SrCaTi$_2$O$_6$ (strontium calcium titanium oxide) [P4mm] by MACE-MPA-0 (machine-learned potential) -> average volume per atom 12.2 Å³/atom
Sr2Ni5Cd5 [P-6m2] by GGA-PBE -> average volume per atom 20.0 Å³/atom
hcp silver [P6$_3$/mmc] by GGA-PBE -> average volume per atom 17.9 Å³/atom; vs measured: volume = 17.81 Å³/atom (diffraction)
intermetallic MnFe$_2$Pt$_4$Ni$_5$ [Pmmm], +1% [100] uniaxial strain by SevenNet-l3i5 (machine-learned potential) -> average volume per atom 13.0 Å³/atom
ordered W$_{0.25}$Mo$_{0.75}$ [P2/m] by GGA-PBE -> average volume per atom 16.0 Å³/atom
Ga7P4As3 [R3] by GGA-PBEsol -> average volume per atom 21.1 Å³/atom
PbZnSe$_2$ (lead zinc selenide) [R$\bar{3}$m], (0001) plane strained biaxially by -2.4% by revPBE+D3(BJ) -> average volume per atom 22.4 Å³/atom
Sn$_2$PbSeTe$_2$ [P$\bar{3}$m1] by PET-OMAD-S (machine-learned potential) -> average volume per atom 30.1 Å³/atom
Au2PbPSb [Amm2], +1.5% biaxial strain in the (001) plane by SevenNet-l3i5 (machine-learned potential) -> average volume per atom 26.8 Å³/atom
BaSrTi$_2$O$_6$ (BST50) [Amm2] by GGA-PBE -> average volume per atom 12.9 Å³/atom
V$_2$O$_2$Te [I4$_1$md], under 5 GPa by GGA-PBEsol -> average volume per atom 13.5 Å³/atom
rhombohedral antimony by LDA -> average volume per atom 28.9 Å³/atom; vs measured: volume = 29.96 Å³/atom (4 K, diffraction)
InSrH3 [Pm-3m] by GGA-PBEsol -> average volume per atom 14.7 Å³/atom
ordered Mg$_{0.75}$Zn$_{0.25}$O [Pm$\bar{3}$m] by PET-OMAD-S (machine-learned potential) -> average volume per atom 9.5 Å³/atom
ZrNbN$_2$ (zirconium niobium nitride) [Fd$\bar{3}$m] by PET-MAD-S 1.6 (machine-learned potential) -> average volume per atom 11.5 Å³/atom
InLiO (indium lithium oxide) [P4/mmm] by MACE-MPA-0 (machine-learned potential) -> average volume per atom 13.6 Å³/atom
ScTaIn2As2 [F222] by LDA -> average volume per atom 18.6 Å³/atom
Ag$_2$ZnC$_4$N$_4$S$_4$ [C2/c], +1.5% [100] uniaxial strain by GGA-PBEsol -> average volume per atom 20.1 Å³/atom; vs measured: unstrained Ag2ZnC4N4S4 (C2/c): volume = 19.50 Å³/atom (178 K, diffraction)
ideal β-cristobalite GeO2 [Fd-3m], +1% biaxial strain in the (110) plane by PET-OMat-S (machine-learned potential) -> average volume per atom 21.4 Å³/atom; vs measured: unstrained GeO2 (P42/mnm): volume = 9.26 Å³/atom (diffraction)
B2 TiRu [Pm-3m] by GGA-PBEsol -> average volume per atom 14.1 Å³/atom; vs measured: volume = 14.47 Å³/atom (diffraction)
pyrite-type PtSb2 [Pa-3] by r²SCAN -> average volume per atom 22.9 Å³/atom; vs measured: volume = 22.28 Å³/atom (diffraction)
GeF$_4$ (germanium tetrafluoride) [I4/mmm], under 2 GPa by r2SCAN+D3(BJ) -> average volume per atom 10.7 Å³/atom; vs measured: GeF4 (I-43m) at ambient pressure: volume = 16.50 Å³/atom (diffraction)
ScGaAlN$_3$ (scandium gallium aluminum nitride) [Imm2] by PET-MAD-S 1.6+D3(BJ) (machine-learned potential) -> average volume per atom 9.6 Å³/atom
SmPtSi3 [I4mm], -1.5% biaxial strain in the (001) plane by GGA-PBE -> average volume per atom 17.7 Å³/atom